Calculated properties

| crystal | space group | system | functional | remark | result | measured |
|---|---|---|---|---|---|---|
| HfSiC₂ | P6₃mc | - | LDA | - | electron effective mass m* 0.31 m_0 | - |
| NaCsTe | P4/nmm | - | PBE | - | average volume per atom 45.9 Å³/atom | - |
| SbAsN₂ | - | two-dimensional structure, in-plane ε_xx = ε_yy = +1.5% | HSE06@PBE | - | electron affinity χ 2.77 eV | - |
| MoPt2 | Immm | +2.4% biaxial strain in the (001) plane | PBE | - | average volume per atom 15.9 Å³/atom | unstrained MoPt2 (Immm): volume = 14.77 Å³/atom (diffraction) |
| CsMn2P2 | I4/mmm | spins alternating (001) planes | r2SCAN | - | average DOS within approximately ±0.4 eV of the Fermi level 0.513 states/eV per atom; maximum site-projected spin moment 2.028 Bohr magnetons | CsMn2P2 (I4/mmm): ordered moment = 2.94 μB (for Mn, 3.5 K, neutron powder diffraction) |
| CuMnO₂ | P4/mmm | under 3 GPa pressure | PBE | - | dilatation ΔV/V -3.147 % | - |
| Al3InP4 | Pm-3m | - | PET-OMat-S (machine-learned potential) | - | average volume per atom 17.6 Å³/atom | - |
| BaAl₂HfO₆ | Imm2 | - | PBEsol | - | average volume per atom 10.8 Å³/atom | - |
| macedonite (PbTiO₃) | - | uniaxially strained by +1.6% along [110] | GLLB-SC | - | computed min. direct gap 3.450 eV | - |
| Ta₂NbSi₆ | C222 | - | TPSS | - | average DOS within approximately ±0.2 eV of the Fermi level 0.372 states/eV per atom | - |
| ScInO₃ | R32 | -4.5% (0001) biaxial strain | RPBE | - | computed min. direct gap 3.103 eV | - |
| Cs₂HgBr₄ | P2₁ | - | PBEsol | - | ΔE_f -1.39 eV atom⁻¹ | - |
| HfMnZn | Ama2 | - | PET-OMat-S (machine-learned potential) | - | frequency of the lowest Γ-point optical mode (negative values denote imaginary frequencies) 60.06 1/cm | - |
| AuAg₂Cu₂In₇ | P2 | - | PET-OMAD-S (machine-learned potential) | without LO-TO splitting | maximum zone-center phonon frequency (no LO-TO splitting) 198 1/cm | - |
| ordered BiSbSe₁.₅S₀.₅Te | R3m | - | r2SCAN+rVV10 | doubtful: it includes the strain energy of another functional's geometry | ΔE_f -0.26 eV atom⁻¹ | - |
| Sn₂HgSeTe₂ | P3̄m1 | (0001) in-plane biaxial strain of -1.5%, no out-of-plane cell relaxation | PET-MAD-S 1.6 (machine-learned potential) | - | energy relative to the unstrained structure 4.401 meV/atom; average in-plane stress (tensile positive) -1.639 GPa | - |
| tetragonal perovskite SrSnO₃ | - | -3% (100) biaxial strain | r2SCAN | - | average volume per atom 12.8 Å³/atom | unstrained SrSnO3 (Pnma): volume = 13.07 Å³/atom (diffraction) |
| ordered MoS₀.₅SeTe₀.₅ | P3m1 | - | rev-vdW-DF2 | - | average volume per atom 21.6 Å³/atom | - |
| Cu₂CdSnSe₄ | P3̄m1 | under 5 GPa pressure | HSE06 | - | computed E_g 0.00 eV | Cu2CdSnSe4 (I-42m) at ambient pressure: band gap = 0.89 eV |
| MoS2 | - | sheet, +1% uniaxial strain along a shortest lattice vector | PBE | - | frequency of the lowest Γ-point optical mode (negative values denote imaginary frequencies) 274.5 1/cm | - |
| cubic LaAlO3 | Pm-3m | -0.75% biaxial strain in the (001) plane | HSE06@PBE | - | computed min. direct gap 5.242 eV | unstrained LaAlO3 (perovskite, R-3c): band gap = 5.6 eV |
| ordered Ge₀.₅Si₂.₅N₄ | Pm | - | HSE06@PBE | - | computed min. direct gap 5.827 eV | - |
| Hg2AsF | P3m1 | - | TPSS | - | average DOS within approximately ±0.2 eV of the Fermi level 0.279 states/eV per atom; mean Fermi velocity ⟨v_F⟩ 6.613 10⁵ m/s | - |
| ZrRuN₂ | R3̄m | +2% (0001) biaxial strain | PBE | - | energy relative to the unstrained structure 15.55 meV/atom; average in-plane stress (tensile positive) 11.51 GPa | - |